With DFT-PBEsol, we obtain for SnCuLu (P63mc) a phonon-limited resistivity at 300 K along the best direction of 12.85 μΩ cm, a ratio of the highest to the lowest resistivity by direction of 3.07 and a resistivity at 300 K of a square wire 8 nm wide of 46.7 μΩ cm.
With Boltzmann transport with scattering in proportion to the density of states (r2SCAN's bands fitted to HSE06's, with spin-orbit coupling), we obtain for rock-salt sodium hydride (temperature: 600, bands: hse06, doping: 20) a Seebeck coefficient with 10²⁰ electrons per cm³ at 600 K, with scattering in proportion to the density of states of -202 μV/K and a Seebeck coefficient with 10²⁰ holes per cm³ at 600 K, with scattering in proportion to the density of states of 389 μV/K.
With DFT-HSE06, we obtain for InSnSBr (Pmn21) a calculated band gap of 1.2 eV.
With r2SCAN+rVV10, we obtain for AlSiTe3 (P-31m) a calculated least direct gap of 1.57 eV.
With DFT-PBEsol, we obtain for BaMg4Cd4 (I4/mmm) (wavelength: 800, thickness: 10) a least plasma energy over polarisations of 4.44 eV, a reflectance at 800 nm of 79 %, a plasmonic quality −ε1/ε2 at 800 nm of 1.11, a lightness L* of 89, a redness a* of 0.00 and a yellowness b* of 2.
As measured, Ag3AsO4 (P-43n) has a band gap of 1.55 eV (powder, diffuse reflectance). Calculations on silver arsenate (P-43n) with DFT-HSE06 yield a calculated least direct gap of 1.39 eV.
With DFT-HSE06, we obtain for La2GeBr2 (R-3m) a calculated least direct gap of 0.89 eV.
Calculations on OsMg2H6 (Fm-3m) with DFT-HSE06 yield a calculated least direct gap of 4.70 eV.